With PBEsol, we obtain for In<sub>7</sub>GaAs<sub>4</sub>P<sub>4</sub> (Pm, no. 6) a volume of 26 Å³/atom.
With r2SCAN, we obtain for K<sub>2</sub>PbCd<sub>2</sub>Te<sub>4</sub> (C2/m, no. 12) (under uniaxial strain of -1% in the [100] direction) a volume of 36 Å³/atom.
With PBEsol, we obtain for MnIrCoSn (F-43m) (-1% uniaxial strain along [110]) a volume of 14 Å³/atom.
Calculations on HfZrI4Cl2 (C2) (+1% biaxial strain in the (001) plane) with LDA yield a volume of 33 Å³/atom.
Calculations on NbPt (P2/m) with r2SCAN yield a volume of 16 Å³/atom.
Calculations on K<sub>2</sub>NbCl<sub>2</sub>Br<sub>4</sub> (C2/m, no. 12) (at p = 1 GPa) with MACE-MPA-0 (machine-learned potential) yield a volume of 30 Å³/atom.
With SevenNet-0 (machine-learned potential), we obtain for Mg<sub>2</sub>Ru<sub>2</sub>O<sub>7</sub> (Fd-3m, no. 227) a volume of 11 Å³/atom.
Calculations on Pt5SnSb (P4/mmm) with optPBE-vdW yield a volume of 18 Å³/atom.
With r2SCAN, we obtain for TiPdAu<sub>6</sub> (C2/m, no. 12) a volume of 17 Å³/atom.
With PBEsol, we obtain for Mg2ZrSnN4 (P2/m) a volume of 11 Å³/atom.
In the lab, unstrained TiAl2 (Cmmm) shows a volume of 16.09 Å³/atom (diffraction). Calculations on HfGa2-type TiAl<sub>2</sub> (-0.8% isotropic strain within the (100) plane) with MACE-MPA-0 (machine-learned potential) yield a volume of 16 Å³/atom.
Calculations on Hf<sub>2</sub>Ti<sub>4</sub>PtSb (Pm, no. 6) with PET-OMat-S (machine-learned potential) yield a volume of 18 Å³/atom.